First-principles data

1. ScSiGe (Cmcm, #63): r²SCAN+rVV10 cell volume per atom 17 Å3/atom
2. Nb8Mo6FeNi (Fmmm), at 6 GPa: DFT (r2SCAN) cell volume per atom 16 Å3/atom
3. Au6NiBi (P4/mmm, #123): DFT (r2SCAN) cell volume per atom 18 Å3/atom
4. ordered Si0.5Ge0.5 (P-4m2, #115), +1.5% biaxial strain in the (100) plane: SCAN cell volume per atom 22 Å3/atom
5. C7H3ClN2O2 (P-1, #2), at 6 GPa: rVV10 cell volume per atom 10 Å3/atom; vs measured: C7H3ClN2O2 (P-1) at ambient pressure: volume 12.91 Å³/atom (294 K, diffraction)
6. Sn2ZrS4Te2 (P-3m1, #164): DFT (LDA) cell volume per atom 24 Å3/atom
7. 2H-MoTe2: rVV10 cell volume per atom 27 Å3/atom; vs measured: volume 24.96 Å³/atom (diffraction)
8. V2WFe (Fm-3m, #225): BLYP cell volume per atom 14 Å3/atom
9. YPd5Al4 (P4/mmm, #123): r²SCAN+SOC cell volume per atom 15 Å3/atom
10. Sr4ZnO5 (I4): hybrid DFT (HSE06) cell volume per atom 16 Å3/atom
11. GeSi10C5 (P3m1, #156): DFT (PBEsol) cell volume per atom 14 Å3/atom
12. CuNiS2 (P63/mmc, #194): DFT (PBEsol) cell volume per atom 16 Å3/atom